First-principles data

Formula & Space group & System & Method & Result & experimental value \\
\hline
PdAl8 & I4/mmm, no. 139 & - & DFT (r2SCAN) & ρ 3.826 g/cm^3; mean distance to the closest neighbouring atom 2.754 angstrom; unit cell dimension a 8.387 angstrom; length of lattice vector c 3.977 angstrom; avg. NN distance at the Pd site (12 neighbors) 2.772 angstrom & - \\
TiHfIn & P4/nmm, no. 129 & - & DFT (r2SCAN) & ρ 8.851 g/cm^3; mean distance to the closest neighbouring atom 2.887 angstrom; unit cell dimension a 4.127 angstrom; length of lattice vector c 7.515 angstrom; avg. NN distance at the Ti site (9 neighbors) 3.013 angstrom & - \\
hafnium diselenide & R-3m, no. 166 & - & r²SCAN+D3(BJ) & ρ 7.248 g/cm^3; mean distance to the closest neighbouring atom 2.663 angstrom; unit cell dimension a 3.746 angstrom; length of lattice vector c 19.03 angstrom; avg. NN distance at the Hf site (6 neighbors) 2.663 angstrom & HfSe2 (P-3m1): density = 7.46 g/cm³ \\
In3BN2As2 & Cm, no. 8 & - & DFT (r2SCAN) & ρ 6.196 g/cm^3; mean distance to the closest neighbouring atom 2.020 angstrom; unit cell dimension a 11.48 angstrom; length of lattice vector b 3.734 angstrom; length of lattice vector c 6.690 angstrom; angle between the a and c axes of the conventional cell 94.71 degrees & - \\
HfPdCuIn & F-43m, no. 216 & - & DFT (r2SCAN) & ρ 11.45 g/cm^3; mean distance to the closest neighbouring atom 2.795 angstrom; unit cell dimension a 6.454 angstrom; avg. NN distance at the Hf site (8 neighbors) 2.795 angstrom & - \\
A15 niobium-tin & Pm-3n, no. 223 & - & DFT-PBEsol & ρ 9.078 g/cm^3; mean distance to the closest neighbouring atom 2.707 angstrom; unit cell dimension a 5.258 angstrom; avg. NN distance at the Nb site (14 neighbors) 3.055 angstrom & density = 8.92 g/cm³, a = 5.293 Å (A15, 298 K, cubic, stoichiometric) \\
Rb3SeO4F & I4/mcm & - & hybrid DFT (HSE06) & ρ 3.885 g/cm^3; mean distance to the closest neighbouring atom 2.183 angstrom; unit cell dimension a 7.761 angstrom; length of lattice vector c 11.87 angstrom; d_avg (Rb site to first-shell neighbours) 3.030 angstrom & - \\
Cr6Al2GaB6 & C2/m & - & DFT-PBEsol & ρ 5.986 g/cm^3; mean distance to the closest neighbouring atom 2.006 angstrom; unit cell dimension a 6.504 angstrom; length of lattice vector b 10.96 angstrom; length of lattice vector c 4.111 angstrom; angle between the a and c axes of the conventional cell 108.5 degrees & - \\
Ge5SiC4 & Imm2, no. 44 & at 9 GPa & DFT (r2SCAN) & ρ 5.623 g/cm^3; mean distance to the closest neighbouring atom 1.942 angstrom; shortest Ge nearest-neighbour distance 1.888 angstrom; distance from Ge to its farthest first-shell neighbor 2.895 angstrom; (V − V_0)/V_0 -6.402 % & - \\
Pt4Cd3Al & I4/mmm, no. 139 & - & DFT (r2SCAN) & ρ 14.52 g/cm^3; mean distance to the closest neighbouring atom 2.765 angstrom; unit cell dimension a 4.172 angstrom; length of lattice vector c 15.04 angstrom; avg. NN distance at the Cd site (12 neighbors) 2.875 angstrom & - \\
HfMn2Hg3 & P4/mmm, no. 123 & - & DFT-PBEsol & ρ 13.73 g/cm^3; mean distance to the closest neighbouring atom 2.826 angstrom; unit cell dimension a 3.253 angstrom; length of lattice vector c 10.17 angstrom; d_avg (Hg site to first-shell neighbours) 3.010 angstrom & - \\
Mg3CdSn2S6 & P4mm, no. 99 & - & r²SCAN+rVV10 & ρ 3.459 g/cm^3; mean distance to the closest neighbouring atom 2.530 angstrom; unit cell dimension a 4.911 angstrom; length of lattice vector c 12.24 angstrom; avg. NN distance at the S site (4 neighbors) 2.589 angstrom & - \\
ZrCdAl2 & P4/mmm, no. 123 & - & DFT (r2SCAN) & ρ 5.829 g/cm^3; mean distance to the closest neighbouring atom 2.944 angstrom; unit cell dimension a 4.238 angstrom; length of lattice vector c 4.087 angstrom; avg. NN distance at the Cd site (12 neighbors) 2.961 angstrom & - \\
PdFe & C2/m, no. 12 & - & DFT-PBEsol & ρ 10.20 g/cm^3; mean distance to the closest neighbouring atom 2.518 angstrom; unit cell dimension a 8.955 angstrom; length of lattice vector b 2.707 angstrom; length of lattice vector c 4.538 angstrom; angle between the a and c axes of the conventional cell 106.3 degrees & - \\
NaSnAs & P6_3mc, no. 186 & - & DFT (r2SCAN) & ρ 4.394 g/cm^3; mean distance to the closest neighbouring atom 2.813 angstrom; unit cell dimension a 4.031 angstrom; length of lattice vector c 11.63 angstrom; avg. NN distance at the As site (3 neighbors) 2.701 angstrom & a = 4.015, c = 11.766 Å (single crystal, 300 K, single-crystal X-ray diffraction) \\
CoPd2IrGe8 & C2, no. 5 & - & DFT (r2SCAN) & ρ 8.902 g/cm^3; mean distance to the closest neighbouring atom 2.516 angstrom; unit cell dimension a 5.881 angstrom; length of lattice vector b 11.39 angstrom; length of lattice vector c 5.819 angstrom; angle between the a and c axes of the conventional cell 90.10 degrees & - \\
NbTi2SnS8 & P3m1, no. 156 & - & r²SCAN+rVV10 & ρ 3.785 g/cm^3; mean distance to the closest neighbouring atom 2.471 angstrom; unit cell dimension a 3.472 angstrom; length of lattice vector c 23.69 angstrom; avg. NN distance at the Nb site (6 neighbors) 2.495 angstrom & - \\
CsMnCoCl6 & P312, no. 149 & - & DFT-PBEsol & ρ 3.002 g/cm^3; mean distance to the closest neighbouring atom 2.394 angstrom; unit cell dimension a 6.190 angstrom; length of lattice vector c 7.659 angstrom; avg. NN distance at the Co site (6 neighbors) 2.238 angstrom & - \\
CsNaPdSe2 & Imm2, no. 44 & - & hybrid DFT (HSE06) & ρ 4.709 g/cm^3; mean distance to the closest neighbouring atom 2.800 angstrom; unit cell dimension a 3.806 angstrom; length of lattice vector b 7.885 angstrom; length of lattice vector c 9.879 angstrom; avg. NN distance at the Na site (17 neighbors) 3.914 angstrom & - \\
Sc6SnGeTe4 & C2/m & - & DFT (r2SCAN) & ρ 5.389 g/cm^3; mean distance to the closest neighbouring atom 2.841 angstrom; unit cell dimension a 21.56 angstrom; length of lattice vector b 4.109 angstrom; length of lattice vector c 7.157 angstrom; angle between the a and c axes of the conventional cell 109.2 degrees & - \\
LiOsAs2O6 & R3, no. 146 & - & DFT-PBEsol & ρ 5.626 g/cm^3; mean distance to the closest neighbouring atom 1.877 angstrom; unit cell dimension a 5.513 angstrom; length of lattice vector c 14.90 angstrom; avg. NN distance at the As site (6 neighbors) 2.334 angstrom & - \\
silver indium telluride & Amm2, no. 38 & - & DFT (r2SCAN) & ρ 5.788 g/cm^3; mean distance to the closest neighbouring atom 2.777 angstrom; unit cell dimension a 9.219 angstrom; length of lattice vector b 9.174 angstrom; length of lattice vector c 12.97 angstrom & AgInTe2 (chalcopyrite, I-42d): density = 6.12 g/cm³ (X-ray) \\
PtC2O4 & P21/c & - & DFT-PBEsol & ρ 4.866 g/cm^3; mean distance to the closest neighbouring atom 1.378 angstrom; avg. NN distance at the Pt site (6 neighbors) 2.248 angstrom & - \\
AuAg & P4/nmm, no. 129 & - & DFT-PBEsol & ρ 14.93 g/cm^3; mean distance to the closest neighbouring atom 2.811 angstrom; unit cell dimension a 3.394 angstrom; length of lattice vector c 5.885 angstrom; shortest Au nearest-neighbor distance 2.811 angstrom & - \\